Calculated properties

thortveitite-type manganous pyrophosphate; BLYP; optical permittivity ε_opt: 3.39
tetragonal barium peroxide; r2SCAN+D3; optical permittivity ε_opt: 3.37
α-germanium monosulfide; PBE; optical permittivity ε_opt: 11.2; vs experiment: electronic permittivity = 14.8 (along c)
strontium thiogallate (space group Fddd, no. 70); BLYP; optical permittivity ε_opt: 5.06
green phase Gd211; PBE+D3; optical permittivity ε_opt: 6.84
ZrSiO4 (space group I41/amd), on the r2SCAN structure; r2SCAN with independent particles and HSE06's gap; optical permittivity ε_opt: 3.57; vs experiment: electronic permittivity = 3.84 (zircon, at optical frequencies, approximate)
barium disilicate (space group Pnma, no. 62); BLYP; optical permittivity ε_opt: 2.65
potassium tantalum oxide (space group Pm-3m, no. 221); HSE06; optical permittivity ε_opt: 4.53; vs experiment: electronic permittivity = 4.3 (single crystal, infrared reflectivity)
cubic cadmium telluride; r2SCAN0; optical permittivity ε_opt: 6.58; vs experiment: electronic permittivity = 7.1 (zincblende, 300 K)
bismuth tantalate (space group Pnna, no. 52); r2SCAN; optical permittivity ε_opt: 5.35
rock-salt RbBr (space group Fm-3m); HSEsol; optical permittivity ε_opt: 2.45; vs experiment: electronic permittivity = 2.33
α-cesium chloride; PBE0; optical permittivity ε_opt: 2.63; vs experiment: electronic permittivity = 2.6 (square of refractive index)
YIG (space group Ia-3d, no. 230); PBE0; optical permittivity ε_opt: 4.56; vs experiment: electronic permittivity = 5 (garnet, approximate value)
antifluorite magnesium germanide; revPBE; optical permittivity ε_opt: 17.0; vs experiment: electronic permittivity = 13.9
wurtzite ZnS (space group P63mc), on the r2SCAN+D4 structure; r2SCAN; optical permittivity ε_opt: 5.38; vs experiment: ZnS (phase not stated): electronic permittivity = 5.07 (square of refractive index, labelled sodium D line)
europium(II) tungstate (space group I4_1/a, no. 88); HSEsol; optical permittivity ε_opt: 4.02; vs experiment: electronic permittivity = 3.24 (scheelite type)
cubic Sc2O3 (space group Ia-3); B3LYP; optical permittivity ε_opt: 3.96; vs experiment: electronic permittivity = 4 (square of refractive index)
ZnHo2BaO5 (space group Pnma, no. 62); RPBE; optical permittivity ε_opt: 4.49
hexagonal perovskite Nb4Ba5O15; revPBE; optical permittivity ε_opt: 4.92
Sr2InNbO6 (space group P21/c); HSE06; optical permittivity ε_opt: 4.10
perovskite neodymium scandate; PBEsol; optical permittivity ε_opt: 4.96
columbite-type calcium metaniobate; revPBE+D3; optical permittivity ε_opt: 4.67
alpha-KNO3 (space group Pnma); B3LYP; optical permittivity ε_opt: 1.98
ZnNd2BaO5 (space group I4/mcm, no. 140); HSE06+D3; optical permittivity ε_opt: 4.19
Bi4Si3O12 (space group I-43d); r2SCAN; optical permittivity ε_opt: 3.93
α-niobium dioxide; PBE; optical permittivity ε_opt: 12.8; vs experiment: electronic permittivity = 7.2 (low-temperature phase (distorted rutile), in the basal plane, 298 K, IR reflectance oscillator fit)
Sr(N3)2 (space group Fddd); BLYP; optical permittivity ε_opt: 2.80
natisite-type TiLi2GeO5; r2SCAN+D3; optical permittivity ε_opt: 3.52
MoBi2O6 (space group P2_1/c, no. 14); PBE+U; optical permittivity ε_opt: 5.38
Cr2O3 (space group R-3c); PBE+U; optical permittivity ε_opt: 6.46; vs experiment: electronic permittivity = 6.5 (from n squared)
PrAlO3 (space group R-3c); HSEsol; optical permittivity ε_opt: 4.14
thallium titanyl phosphate (space group Pna2_1, no. 33), structure relaxed with r2SCAN+D4; r2SCAN; optical permittivity ε_opt: 4.20